Task: estimate the optB88-vdW result for W2SSe3 in Pmm2, #25.
Answer: volume 20.8 Å³/atom

Task: estimate the PET-OMAD-S (machine-learned potential) result for antimony(III) fluoride (SbF3) in Fm-3m, #225.
Answer: volume 11.0 Å³/atom
Measurements on SbF3 (Ama2) find a volume of 16.76 Å³/atom (diffraction).